| Crystal | Space group | Case | Theory | Remark | Result | measured |
|---|---|---|---|---|---|---|
| full-Heusler Fe<sub>2</sub>TiSn | - | - | r2SCAN | - | shear modulus μ 74 GPa; Young's modulus 187 GPa | - |
| LiCuAl2Se4 | I-4 | - | r2SCAN | - | crystal density 4.12 g cm⁻³; energy relative to the most stable decomposition products 6 meV atom⁻¹; cohesive energy per atom 3.86 eV atom⁻¹ | - |
| orthorhombic CaSn<sub>2</sub>O<sub>5</sub> | Pbam | - | PBEsol, harmonic | - | lowest non-acoustic phonon frequency at Γ using the PBEsol functional (negative values denote imaginary modes) 55 cm⁻¹; highest zone-centre vibrational frequency in PBEsol neglecting LO–TO splitting 714 cm⁻¹; lowest cell-doubling zone-boundary phonon frequency from PBEsol (imaginary frequencies given as negative) -24 cm⁻¹; PBEsol frequency of the most unstable phonon mode (negative, or 0 if no mode is unstable) -24 cm⁻¹; ω<sub>max</sub> (PBEsol phonons) 716 cm⁻¹ | - |
| orthorhombic Nb<sub>3</sub>P<sub>2</sub> | Pnma | - | r²SCAN+rVV10 | - | crystal density 7.15 g cm⁻³; energy relative to the most stable decomposition products 34 meV atom⁻¹; cohesive energy per atom 6.48 eV atom⁻¹; density of states at the Fermi energy 0.51 per eV per atom | - |
| monoclinic LiYMgWO<sub>6</sub> | P2<sub>1</sub> | - | r2SCAN | - | enthalpy of formation -2.94 eV atom⁻¹ | - |
| Zn2SbI | I-42d | - | Boltzmann equation in r²SCAN | - | mean phonon Γ/ω at 300 K (r2SCAN BTE) 9.89 % | - |
| Ag2Br3 | R-3c | - | r²SCAN+rVV10 | - | magnetization M 0.00 μB/atom | - |
| rhombohedral Ni<sub>4</sub>As<sub>3</sub>Se<sub>5</sub> | R3 | - | r²SCAN+rVV10 | - | average volume per atom 16.7 Å³ per atom | - |
| LaFe2P2 | I4/mmm | - | r²SCAN, Reuss's bound at 300 K | - | r2SCAN Reuss-averaged bulk modulus at 300 K 89.7 GPa | - |
| monoclinic Cu<sub>4</sub>AuAl | C2/m | (310) surface plane | r2SCAN | - | work function Φ 4.89 eV | - |
| tetragonal ordered Cd<sub>0.2</sub>Zn<sub>0.8</sub>Te | I-4 | (130) surface plane | r²SCAN+rVV10 | - | surface energy per unit area 0.54 J/m^2 | - |
| monoclinic La<sub>3</sub>RhSe<sub>2</sub> | C2/m | - | r2SCAN | - | crystal density 6.58 g cm⁻³; energy relative to the most stable decomposition products 38 meV atom⁻¹; cohesive energy per atom 5.45 eV atom⁻¹; density of states at the Fermi energy 0.64 per eV per atom | - |
| SrPt6As2 | Pa-3 | - | r2SCAN | - | magnetization M 0.00 μB/atom | - |
| hexagonal BaCuGa | P6<sub>3</sub>/mmc | - | r2SCAN | - | B<sub>0</sub> 42 GPa | - |
| orthorhombic ordered Sn<sub>0.875</sub>Si<sub>0.125</sub>O<sub>2</sub> | Immm | - | perturbation theory (r²SCAN) | - | electronic relative permittivity ε<sub>el</sub> provided to AMSET 4.0 | - |
| tetragonal Sc<sub>2</sub>Ni<sub>2</sub>In | P4/mbm | - | anisotropic Eliashberg theory in PBEsol | - | T<sub>c</sub> (aniso. Eliashberg) 0.0 K | - |
| orthorhombic Ag<sub>2</sub>FeGeS<sub>4</sub> | Pmn2<sub>1</sub> | - | time-dependent r²SCAN | - | main EELS peak energy (TDDFT) 18.8 eV | - |
| BaGa2GeS6 | P1 | - | HSE06 | - | calculated minimum direct energy gap 3.55 eV; calculated electronic band gap E<sub>g</sub> with SOC included 3.54 eV; crystal density 3.76 g cm⁻³; energy relative to the most stable decomposition products 19 meV atom⁻¹ | BaGa2GeS6 (alloy, R3): band gap 3.23 eV; BaGa2GeS6 (trigonal, R3): band gap 3.26 eV, density 3.902 g/cm³ (X-ray density) |
| orthorhombic MgMn<sub>2</sub>Ga<sub>2</sub>O<sub>8</sub> | Imm2 | temperature: 300 | r²SCAN+U | without scattering by spins | largest principal value of the r2SCAN+U BTE lattice thermal conductivity tensor at 300 K 19.59 W/(m K); directionally averaged isotopically pure lattice thermal conductivity κ<sub>lat</sub> at 300 K from the Boltzmann transport equation with r²SCAN+U 18.26 W/(m K); BTE-calculated LTC along the a axis at 300 K using r2SCAN+U 17.65 W/(m K); b-axis lattice thermal conductivity κ<sub>l</sub> at T = 300 K from Boltzmann transport theory at the r²SCAN+U level 19.59 W/(m K); lattice thermal conductivity along the c axis at 300 K (BTE, r2SCAN+U) 17.16 W/(m K) | - |
| K2NiP2 | Cmcm | - | HSE06 | - | calculated minimum direct energy gap 1.87 eV | - |
| GaNb3N4 | Pm-3m | wavelength: 800, thickness: 10 | PBEsol | - | lowest principal plasma energy 8.19 eV; ω<sub>p</sub>,mid/ω<sub>p</sub>,max (principal values) 1; power reflection coefficient at 800 nm 91 %; −ε′/ε″ (800 nm) 3.13; color coordinate L* 94; a* value -4 | - |
| Ge3Te4 | C2/m | temperature: 300 | Boltzmann equation in r²SCAN+rVV10 | - | mode-averaged phonon linewidth normalized by frequency at 300 K with the r2SCAN meta-GGA 4.1 %; r2SCAN coherence fraction κ<sub>C</sub>/(κ<sub>P</sub> + κ<sub>C</sub>) at 300 K 6.69 % | - |
| cubic Ta<sub>3</sub>Al | Pm-3n | - | r2SCAN | - | magnetization M 0.00 μB/atom | - |
| AlSiTe | R-3m | - | r²SCAN+rVV10 | - | max. principal κ<sub>L</sub> (300 K, BTE, r2SCAN) 31.46 W/(m K) | - |
| monoclinic ordered Sn<sub>0.5</sub>Ge<sub>0.5</sub>O<sub>2</sub> | P2<sub>1</sub>/c | - | HSE06 | - | calculated minimum direct energy gap 3.14 eV; crystal density 6.68 g cm⁻³ | - |
| SrMnSbF | P4/nmm | - | HSE06 | - | calculated minimum direct energy gap 1.55 eV | - |
| α-Ni2P2O7 | P21/c | - | HSE06 | - | wavenumber of the most intense infrared band calculated with HSE06 1058 cm⁻¹; IR intensity of the strongest mode (HSE06) 1594 km/mol per formula unit; summed intensity of all IR-active modes per unit volume with the HSE06 hybrid functional 69.11 km/mol per Å³; relative contribution of the most intense peak to the total infrared intensity at the HSE06 level 19 %; highest Γ-point phonon frequency without LO–TO splitting (HSE06) 1248 cm⁻¹ | - |
| monoclinic AgOCN | P2<sub>1</sub>/m | - | HSE06 | - | calculated bandgap energy 4.44 eV | - |
| orthorhombic TiNb<sub>4</sub>In | Cmmm | - | r2SCAN | - | crystal density 8.11 g cm⁻³; energy relative to the most stable decomposition products 1 meV atom⁻¹; cohesive energy per atom 5.56 eV atom⁻¹; density of states at the Fermi energy 0.74 per eV per atom | - |
| tetragonal CuGa<sub>2</sub>AsS<sub>2</sub> | I-4m2 | - | r²SCAN's bands fitted to HSE06's (with spin-orbit coupling) | - | energy gap E<sub>g</sub> of the band structure used, at the HSE06+SOC level 1.14 eV | - |
| η-Zr<sub>3</sub>Zn<sub>3</sub>O | - | (111) surface plane | r2SCAN | - | surface energy per unit area 1.64 J/m^2 | - |
| Cu2Sb-type MnAlGe | - | (110) surface plane | r2SCAN | - | work function Φ 4.10 eV | - |